| Crystal | Space group | Case | Theory | Remark | Result | experiment |
|---|---|---|---|---|---|---|
| Ni2AgCuIn8 | P422 | Au_Ni (site 2 of 2), 1-in-4 replacement | PBEsol | - | energy of substitution -0.06 eV | - |
| Ag2CdSiS4 | I-42m | (100)-oriented surface, t_film = 13.8 Å | SCAN+rVV10 | doubtful: it includes the strain energy of another functional's geometry | surface formation energy 0.84 J/m^2 | - |
| MgZn3Se2Te2 | P3m1 | Sb substituting for Zn (next to 1 Se and 3 Te), 1 in 12 | r2SCAN | - | a 4.211 Å; cell length c 14.11 Å; mean distance between the dopant and its 4 nearest neighbours 2.945 Å; lattice volume change on a per-atom basis 1.333 % | - |
| bcc tantalum | - | - | r2SCAN | - | mean atomic volume 18.1 Å^3/atom | volume = 18.06 Å³/atom (diffraction) |
| Ca5GaGe2 | I4/mcm | Sn_Ga, 1-in-4 replacement | LDA | doubtful: the average over energy may be far from the value at the Fermi level itself, and can even change the other way | DOS within ~0.4 eV of EF 0.591 states/eV per atom | - |
| Pt4AuCu | P4/mmm | - | r2SCAN | - | a 2.771 Å; cell length c 11.75 Å; density 19.16 g/cc; nearest-neighbor distance averaged over all atoms 2.704 Å; shortest interatomic distance d_min 2.638 Å | - |
| Zr2IrP | P21/m | - | r2SCAN | - | a 5.318 Å; length of lattice vector b 3.819 Å; cell length c 7.598 Å; density 9.262 g/cc; nearest-neighbor distance averaged over all atoms 2.610 Å; interaxial angle β in the conventional cell 109.5 deg | - |
| Cs2UO4 (cesium uranate) | I4/mmm | Nb_U, 1-in-5 replacement | HLE16 | - | net spin magnetisation per cell 0.999 μB; maximum site-projected spin moment 0.217 μB | - |